Calculated properties

| crystal | space group | case | theory | remark | result |
|---|---|---|---|---|---|
| ZrSn3O8 | P2/m | (100)-oriented surface | r2SCAN | - | surface energy σ 1.36 J/m² |
| MgAg6In | P4/mmm | - | r2SCAN | - | atomic volume 17.9 Å3/atom |
| AgHg2Nb3O10 | P3m1 | - | HSEsol | - | atomic volume 13.1 Å3/atom |
| Tl2Nb4O11 | C2/c | - | HSE06 | - | calculated direct gap E_g^dir 3.16 eV; calculated band gap with SOC 3.02 eV |
| MgHfZr4N6 | Cmmm | (100)-oriented surface | r2SCAN | - | workfunction 2.11 eV |
| NaCa2Cd2Ga9 | Immm | - | a learned potential, on a structure that the potential relaxed and DFT didn't | - | equilibrium volume V_0 from ML force field relaxation only (no DFT relaxation) 20.41 Å3/atom; MLFF formation energy E_form of the MLFF-optimised structure without DFT re-optimisation -0.267 eV per atom; MLIP energy above competing phases (MLIP-relaxed structure, no DFT relaxation) 31 meV/atom |
| MgZr2Ta3C6 | C2/m | slab: large | RPBE | - | H adsorption energy (RPBE) -0.38 eV; S adsorption energy (RPBE) -0.93 eV; RPBE adsorption energy difference E_ads(H) − E_ads(S) 0.55 eV |
| Sc8NiRuPd5Hg | P4/nmm | - | r2SCAN | - | total magnetic moment per atom 0.05 Bohr magnetons per atom |
| In3AsSe6 | P-1 | N on Se's site | the study of a defect (r2SCAN+rVV10, against HSE06's band edges, with one trapped carrier's self-interaction removed) | - | energy of formation of the defect with the Fermi energy at the gap centre, in the growth limit that favours it 2.82 eV |
| TiSi5O12 | C2 | - | r2SCAN | - | position of the hole polaron level relative to the valence band edge 1.89 eV; energy gain upon hole self-trapping 0.70 eV |
| Lu2Si2O7 | C2/m | - | an estimate of Ce³⁺'s light (PBEsol ΔSCF and a learned potential's force constants, scaled to measurement) | - | estimated photon energy of 5d → 4f emission from trivalent cerium 3.42 eV |
| Ti6Ru6OsAl | C2/m | (311)-oriented surface | r2SCAN | - | surface energy σ 2.86 J/m² |
| Hf35TlSn3GeC28Sb10 | P3 | - | r2SCAN | - | E_f -0.89 eV per atom |
| Mn4SnSe8 | F-43m | - | r2SCAN | - | atomic volume 23.6 Å3/atom |
| GaWO4F | C2/c | - | r2SCAN | - | energy gain upon hole self-trapping 0.49 eV; position of the hole polaron level relative to the valence band edge 1.38 eV |
| Ga7BN8 | Cm | (001)-oriented surface | r2SCAN | - | surface energy σ 1.56 J/m² |
| Au2SiTe3 | Cc | - | HSE06 | - | total magnetic moment per atom 0.00 Bohr magnetons per atom |
| YIrTe4 | Pnma | (101)-oriented surface | r2SCAN+rVV10 | - | workfunction 5.21 eV |
| Lu2Bi2In2S9 | P21/m | - | r2SCAN+rVV10 | - | shear modulus of elasticity 23 GPa; Young's modulus 57 GPa |
| ScVOs2 | Fm-3m | - | r2SCAN | - | total magnetic moment per atom 0.00 Bohr magnetons per atom |
| Zr5Te6 | P-3m1 | - | r2SCAN+rVV10 | - | B_0 78 GPa |
| Rb6Cu3MnTa2Se4S8 | Fddd | - | r2SCAN | the magnetic order is undecided | maximum local moment m_max 2.45 μ_B |
| Mg2Ir5AlB2 | P4/mbm | - | r2SCAN | - | E_f -0.67 eV per atom |
| L12 vanadium trialuminide | - | - | r2SCAN | - | shear modulus of elasticity 70 GPa; Young's modulus 170 GPa |